First-principles data

Within r²SCAN, triclinic SnIr8Si13S11 (space group P1, triclinic) is found to have a K_0 of 143 GPa.

orthorhombic indium tin iodide (InSnI3) (space group Pnma, orthorhombic) was studied in r2SCAN+rVV10, where its calculated band gap equals 2.0 eV.

NpB2 (space group P6/mmm) was studied in r²SCAN, where its V/N equals 12 A^3/atom. In the lab, it shows a volume of 11.49 Å³/atom (diffraction).

tetragonal NiFeAs4O8 (space group P-4b2, tetragonal) was studied in r2SCAN+U, where its V/N equals 14 A^3/atom.

tetragonal Sr-Ag-Sn compound SrAgSn3 (space group I4mm, tetragonal) was studied in r²SCAN, where its K_0 equals 51 GPa.

A vacant O site (Va(O)) in wolframite-type scandium tantalate was studied in r2SCAN, against HSE06's band edges, where its acceptor energy level E_A measured from the top of the valence band equals 5.08 eV and its deepest defect transition level, from the nearer of the VBM and CBM equals 2.14 eV.

The (110) surface of Li5AlTe4 (space group Pmmn) (against: InP) was studied in r2SCAN+rVV10, where its VBM depth below vacuum (semi-local functional) equals 6.19 eV and its EA (semi-local DFT) equals 3.47 eV.

rhombohedral SiC (silicon carbide) (space group R3m, rhombohedral) was studied in r²SCAN, where its V/N equals 10 A^3/atom. In experiments on SiC (P3m1), the volume is 10.33 Å³/atom (diffraction).

trigonal YBiAsCl3 (space group P-3, trigonal) was studied in HSE06, where its calculated band gap equals 1.5 eV.

Mg3HgBe4Te8 (space group P-4) was studied in a fit to the RPA's screening (on r2SCAN's bands), where its inverse screening radius equals 1.15 Å⁻¹.

tetragonal ZrSiTe (zirconium silicon telluride) (space group P4/nmm, tetragonal) was studied in r2SCAN+rVV10, where its net magnetic moment μ equals 0.0 μB/atom.

A (051)-oriented surface of orthorhombic platinum gallium germanide (Pt3GaGe5) (space group Imm2, orthorhombic) was studied in r²SCAN, where its surface energy equals 0.8 J/m^2.